monoclinic Pt2SSe3 (P21/m, monoclinic) by DFT-PBE => calculated Eg 0.00 eV
half-Heusler HfCoBi (F-43m, cubic) by DFT-HSE06 => calculated Eg 1.22 eV
WMoS2Se2, sheet, -0.8% biaxial strain in its plane by DFT-r2SCAN => calculated Eg 1.89 eV
K2Sn2Se5 (C2/c) by DFT-PBE => calculated Eg 0.93 eV
tetragonal NaAgCl2 (P4/mmm, tetragonal), +2.4% equibiaxial strain in (110), other strain components zero by PBE0@PBE => calculated Eg 3.58 eV
monoclinic SiGe (Cm, monoclinic) by DFT-PBEsol => calculated Eg 0.43 eV [expt.: Si0.5Ge0.5 (alloy, amorphous): optical gap 1.43 eV (film, hydrogenated a-Si,Ge:H, about 50 at.% Ge, magnetron sputtered, Tauc plot)]
Cd3Se2Te (P-3m1) by SCAN => calculated Eg 0.00 eV
CdZnPBr (Cm) by DFT-PBE => calculated Eg 0.00 eV
AuCuNiSn (Pmn21), +1% uniaxial strain along [001] by DFT-r2SCAN => calculated Eg 0.00 eV
monoclinic InB2N3 (Cm, monoclinic) by PBE0@PBE => calculated Eg 4.25 eV
orthorhombic MoCr2Si6 (C222, orthorhombic), +0.5% (010) biaxial strain by DFT-PBEsol => calculated Eg 0.21 eV
rock-salt KCl (Fm-3m) by GW (G₀W₀@PBE) => calculated Eg 8.05 eV [expt.: band gap 8.1 eV (threshold of recombination-luminescence excitation)]
ZnLaYO4 (I4mm) by DFT-PBE => calculated Eg 0.74 eV
WTe2, ultrathin sheet by revPBE => calculated Eg 1.07 eV
trigonal Sc2BN3 (P-3m1, trigonal) by HSEsol => calculated Eg 1.07 eV
monoclinic TaVO5 (P21/m, monoclinic), at 6 gigapascals by DFT-HSE06 => calculated Eg 2.98 eV
K3TaO8 (I-42m) by DFT-PBEsol => calculated Eg 3.21 eV
hexagonal HgZnSe2 (P63mc, hexagonal), P3m1 atomic arrangement with 50% mixed pairs by DFT-HSE06 => calculated Eg 0.74 eV
half-Heusler LuPtBi by RPBE+U => calculated Eg 0.00 eV
hexagonal AlNO4 (P63mc, hexagonal) by HSE03 => calculated Eg 6.09 eV
hcp Rh (P63/mmc), +0.8% uniaxial strain along [11-20] by DFT-PBE => calculated Eg 0.00 eV [expt.: unstrained Rh (phase not stated): band gap 0 eV (a metal, no gap)]
monoclinic Ga6AlN7 (C2/m, monoclinic), +1% (100) biaxial strain by HSE06@PBE => calculated Eg 1.69 eV
trigonal Ga5AlN6 (P31m, trigonal) by HSE06@PBE => calculated Eg 3.59 eV
WO3 (Pm-3m), -1% uniaxial strain along [110] by GW (G₀W₀@PBE) => calculated Eg 0.99 eV [expt.: unstrained WO3 (P21/c): band gap 2.7 eV (indirect)]